Q: What does r2SCAN give for tetragonal AgCu₂Al (P4mm, tetragonal)?
A: The lattice parameter a is 3.019 Å and the lattice parameter c is 5.991 Å.

Q: What does LDA give for orthorhombic strontium digermanide (remark: doubtful: it includes the strain energy of another functional's geometry)?
A: The formation energy is -0.50 eV atom⁻¹.

Task: estimate the HSE06 result for the (110) facet of monoclinic Sc₃MoN₄ (P2/c, monoclinic) (t_film = 7.9 Å) (remark: doubtful: it includes the strain energy of another functional's geometry).
Answer: E_surf 2.07 J m⁻²

Task: estimate the PBEsol result for tetragonal SmCo₂B₂ (I4/mmm, tetragonal).
Answer: lattice parameter a 3.530 Å, lattice parameter c 9.797 Å, theoretical density 7.885 g/cm3, average nearest-neighbor distance ⟨dNN⟩ 2.162 Å and shortest interatomic distance d_min 1.962 Å
Measurements on it find a = 3.563 Å (298 K).

Q: What does PBEsol give for a neutral Si-on-Pt antisite in Nb2PtSi2 (P4/mbm) (30-atom cell, from the pure elements)?
A: The formation energy E_f is 2.07 eV.

Task: estimate the PBEsol result for Se substituting for O (site 4 of 4) in triclinic NaFeSO₄F (P-1, triclinic) (on 1 of 16 sublattice sites).
Answer: net spin magnetic moment per cell 0.000 μ_B and maximum site-projected spin moment 3.403 μ_B

Task: estimate the vdW-DF3-opt2 result for the (11-20) facet of trigonal Li₃YAs₂ (P-3m1, trigonal) (t_film = 12.6 Å).
Answer: valence band maximum below the vacuum level 4.06 eV

Task: estimate the HSEsol result for tetragonal zirconium titanate (ZrTiO₄) (I4₁md, tetragonal).
Answer: calculated minimum direct band gap 4.111 eV
Experimentally, ZrTiO4 (alloy, Pbcn) has a band gap of 3.65 eV (diffuse reflectance at room temperature).

Task: estimate the PBEsol result for a neutral C interstitial in MoCo2Al (P4/mmm) (32-atom cell, from the pure elements).
Answer: formation energy E_f 0.38 eV

Task: estimate the PBEsol result for rock-salt SrS (Fm-3m).
Answer: lattice parameter a 5.977 Å, theoretical density 3.724 g/cm3, average nearest-neighbor distance ⟨dNN⟩ 2.988 Å and avg. distance from S to its 6 NNs 2.988 Å
When it is measured, a = 6.024 Å (powder, X-ray diffraction) and the density is 3.7 g/cm³ (cubic, 288 K).

Task: estimate the HSE06 result for orthorhombic SrLaAuSTe₂ (Cmcm, orthorhombic).
Answer: lattice parameter a 4.404 Å, b-axis lattice constant 14.62 Å, lattice parameter c 10.89 Å, theoretical density 6.732 g/cm3, average nearest-neighbor distance ⟨dNN⟩ 2.802 Å and shortest interatomic distance d_min 2.636 Å

Task: estimate the r2SCAN+SOC result for a neutral missing S atom (site 3 of 5) in trigonal Ti₂Mo₂S₅Te₃ (P3m1, trigonal) (36 atoms per supercell, pure elements as reference) (remark: doubtful: it includes the strain energy of another functional's geometry).
Answer: formation energy E_f 1.03 eV

Q: What does PBEsol give for Zr substituting for Hf in tetragonal Hf₂CoAl₈ (P4/mmm, tetragonal) (on 1 of 8 sublattice sites)?
A: The substitution energy is -0.39 eV.

Task: estimate the PBEsol result for monoclinic InSnI₃ (C2/m, monoclinic).
Answer: electron effective mass m* 0.31 m₀

Q: What does PBEsol give for YScAlInN4 (P2/m)?
A: The formation energy is -1.19 eV atom⁻¹.

Q: What does WC give for Rb2TeSeS4 (P1) (remark: doubtful: it includes the strain energy of another functional's geometry)?
A: The formation energy is -0.53 eV atom⁻¹.

Q: What does r2SCAN give for a (010) film of PbO2 (about 15 Å thick, with Se for the outermost O)?
A: The work function is 5.50 eV.

Q: What does r2SCAN give for hexagonal molybdenum digermanide (MoGe₂) (P6₂22, hexagonal)?
A: The optical reflectivity at a wavelength of 589 nm is 55.06 %, the absorption index k at 589 nm is 2.792, the n at 193 nm is 2.099 and the absorption index k at 193 nm is 3.582.

Q: What does HSE06 give for a neutral missing La atom in rhombohedral La₆TaO₁₂ (R-3, rhombohedral) (38 atoms per supercell, pure elements as reference) (remark: doubtful: it includes the strain energy of another functional's geometry)?
A: The formation energy E_f is 16.11 eV.

Task: estimate the PET-OMat-S+D3(BJ) (machine-learned potential) result for the (001) facet of monoclinic CsTiTe₂ (C2/c, monoclinic) (t_film = 11.8 Å).
Answer: E_surf 0.61 J m⁻²

Q: What does HSE06 give for the (100) surface of LaCu3P2 (C2/m) (19.8 Å film)?
A: The calculated band gap Eg is 0.00 eV.

Q: What does r2SCAN give for the (001) facet of monoclinic barium titanium oxide (BaTiO₃) (P2₁/m, monoclinic) (t_film = 12.6 Å)?
A: The CBM depth below vacuum is 1.15 eV.
When BaTiO3 (phase not stated) is measured, the electron affinity is 3.82 eV (conduction band minimum relative to vacuum).

Q: What does r2SCAN give for W substituting for Ag in 2H delafossite silver aluminum oxide (on 1 of 8 sublattice sites)?
A: The substitution energy is 2.97 eV.

Q: What does PBEsol give for cubic LaYGaAl (F-43m, cubic)?
A: The average DOS within approximately ±0.4 eV of the Fermi level is 0.504 states/eV per atom.